Calculated properties

Compound; Symmetry; Case; Theory; Remark; Result; measured
AuCu3-type Pd3Y; -; -; RPBE; -; lattice parameter a 4.170 angstrom; a = 4.076 Å (ordered Cu3Au type)
EuO4P; P2_1/c, #14; -; PBE0; -; "shear modulus (isotropic average) 60.3 GPa; aggregate Young's modulus 156 GPa; Poisson's ratio (polycrystalline average) 0.290; C11 245 GPa; C12 72.7 GPa; C13 83.4 GPa"; shear modulus = 63 GPa (monazite), Young's modulus = 162 GPa (monazite)
monoclinic NaNiO2; -; -; PBE+D3; -; average volume per atom 9.9 Å³ per atom; volume = 9.98 Å³/atom (diffraction)
CsO8Te3Y; R-3, #148; single point on the r2SCAN geometry; HSE06 with spin-orbit coupling; -; calculated smallest direct band-gap energy E_g,dir 4.70 eV; -
rutile F2Ni; -; -; r2SCAN+rVV10; -; "lattice parameter a 4.627 angstrom; unit-cell parameter c 3.055 angstrom"; a = 4.651, c = 3.084 Å (tetragonal)
δ-NV; -; -; AM05; -; spin magnetic moment μ_S on the vanadium atom 0.00 Bohr magnetons; -
δ-NTa; Fm-3m, #225; -; AM05; -; formation energy -0.96 eV/atom; NTa (hexagonal): formation enthalpy = -251 kJ/mol (298 K)
AlC3Nb4 MAX phase; -; -; LDA; -; average volume per atom 12.5 Å³ per atom; -
BiMnO3; C2/c; -; AM05; -; net magnetic moment μ 0.80 μB per atom; saturation moment per atom = 0.72 μB (monoclinic distorted perovskite, ceramic, 5 K, magnetometry)
Ga3Rh; P4_2/mnm, #136; -; r2SCAN-L; -; formation energy -0.38 eV/atom; formation enthalpy = -179 kJ/mol (by direct synthesis calorimetry)
CeO4P; P2_1/c, #14; -; revPBE+D3; -; "lattice parameter a 6.484 angstrom; unit-cell parameter b 7.042 angstrom; unit-cell parameter c 8.232 angstrom; β 126.33 degrees"; b = 7.016 Å (diffraction, on the paper's own axes)
Rh3Sc; Pm-3m, #221; -; HSE06; -; net magnetic moment μ 0.04 μB per atom; -
ulexite (NaCaB5O6(OH)6·5H2O); -; -; HSE06+D3; -; formation energy -1.73 eV/atom; -
YbTe; Fm-3m; -; r2SCAN+D3; -; formation energy -1.85 eV/atom; -
CeClMoO4; Pc, #7; -; LDA; -; formation energy -2.74 eV/atom; -
sillenite Bi12O20Ti; -; -; PBE0; -; calculated smallest direct band-gap energy E_g,dir 4.71 eV; -
mullite-type BiMn2O5; -; -; vdW-DF2; -; compression modulus 125 GPa; bulk modulus = 138 GPa (synchrotron powder XRD in diamond anvil cell)
corundum-type Co4Nb2O9; -; -; r2SCAN; -; E_coh 5.78 eV/atom; -
CuF; F-43m; -; vdW-DF2; -; lattice parameter a 4.983 angstrom; -
Ag2Lu; I4/mmm, #139; single point on the r2SCAN geometry; RPA; -; formation energy -0.28 eV/atom; -
Tl2O3; Ia-3; -; r2SCAN; -; average volume per atom 14.9 Å³ per atom; volume = 14.65 Å³/atom (diffraction)
Co2GeMn; Fm-3m, #225; -; r2SCAN+D4; -; formation energy -0.30 eV/atom; formation enthalpy = -126.4 kJ/mol (powder, 298 K, high-temperature direct synthesis calorimetry)
szomolnokite (FeSO4·H2O); C2/c, #15; -; PBE+U; -; "lattice parameter a 6.952 angstrom; unit-cell parameter b 7.923 angstrom; unit-cell parameter c 7.804 angstrom; β 115.18 degrees"; a = 7.086, b = 7.55 Å (295 K, synchrotron powder X-ray diffraction, on the paper's own axes)
PbFe12O19; P63/mmc; -; PBE0; -; "lattice parameter a 5.883 angstrom; unit-cell parameter c 23.043 angstrom"; a = 5.877, c = 23.02 Å (magnetoplumbite (M-type), 298 K)
L12 FePd3; Pm-3m; -; revPBE; -; net magnetic moment μ 1.08 μB per atom; saturation moment per atom = 1 μB (Cu3Au type, approximate value)
orthorhombic BeN2Si; Pna2_1, #33; -; revTPSS; -; average volume per atom 8.4 Å³ per atom; volume = 8.36 Å³/atom (diffraction)
γ-N4Si3; Fd-3m, #227; -; B3LYP; -; average volume per atom 8.3 Å³ per atom; N4Si3 (P63/m): volume = 10.39 Å³/atom (200 K, diffraction)
mixed-valence perovskite AuBr3Cs; -; -; HSE06+D3; -; average volume per atom 33.2 Å³ per atom; -
O2Th; Fm-3m, #225; -; PBEsol; -; lattice parameter a 5.557 angstrom; a = 5.595 Å (thorianite, fluorite type)
monoclinic F6K3Y; -; -; PET-MAD, harmonic, on a structure that the potential relaxed and DFT didn't; without LO-TO splitting; highest optical phonon frequency at Γ 465 cm^-1; -
delta-AsNaSe2; -; using the r2SCAN-rVV10 relaxed structure; r2SCANh; -; calculated bandgap 1.73 eV; AsNaSe2 (Pc): band gap = 1.75 eV (powder, optical absorption edge)
GdPd; Cmcm, #63; -; BLYP; in its own antiferromagnetic order; net magnetic moment μ 0.00 μB per atom; -